Computed values

Compound & Space group & System & Method & Remark & Result & observed \\
\hline
ordered InTe$_{0.5}$S$_{0.5}$ & Fmmm, no. 69 & - & AM05 & doubtful: it includes the strain energy of another functional's geometry & energy of formation -0.28 eV per atom & - \\
BiBr$_{4}$Li & - & isolated sheet, +0.5% in-plane biaxial strain & DFT-PBEsol & - & calculated band gap 2.43 eV & - \\
ordered Cd$_{0.5}$Zn$_{0.5}$Se & P3m1, no. 156 & uniaxial strain ε = +0.5% along [0001] & PBE0@PBE & - & calculated smallest direct gap 2.306 eV & unstrained Cd0.5Zn0.5Se (alloy, F-43m): band gap 2.1 eV (experimental value quoted from Adachi's 2009 compilation) \\
cubic perovskite HfO$_{3}$Pb & - & Pmmm initial structure & rSCAN & - & volume 13.9 Å³ per atom & HfO3Pb (Pbam): volume 14.12 Å³/atom (diffraction) \\
Hg$_{3}$Zr & Pm$\bar{3}$m, no. 221 & - & WC & - & density of states within about 0.2 eV of the Fermi level 0.850 states/eV per atom; mean Fermi velocity 3.791 10⁵ m/s & - \\
NbS$_{2}$Se$_{2}$W & P3m1, no. 156 & - & GFN1-xTB (tight binding) & - & volume 17.3 Å³ per atom & - \\
Co$_{2}$Fe$_{3}$Mn & P$\bar{3}$m1, no. 164 & (0001)-plane biaxial strain: +1.5% & DFT-PBEsol & - & strain normal to the (0001) plane -0.906 % & - \\
Co$_{6}$Ge$_{6}$Zr & P6/mmm, no. 191 & - & DFT (LDA) & - & energy of formation -0.46 eV per atom & - \\
TlS2VO8 & P-1 & - & DFT (r2SCAN) & - & net moment 0.17 μB per atom & - \\
ordered Sc$_{0.5}$Al$_{0.5}$N & P3m1, no. 156 & under 20 GPa & DFT-PBEsol & - & static permittivity 31.0 & - \\
Mg$_{4}$MnO$_{5}$ & R$\bar{3}$m, no. 166 & - & MS2 & doubtful & hole mass (harmonic mean over directions) 4.375 m_e & - \\
Bi$_{4}$GeTe$_{7}$ & P$\bar{3}$m1, no. 164 & uniaxial strain ε = +2.4% along [11$\bar{2}$0] & rev-vdW-DF2 & - & hole mass (harmonic mean over directions) 0.081 m_e; energy relative to the unstrained cell 2.826 meV/atom; uniaxial stress, positive in tension 1.145 GPa & - \\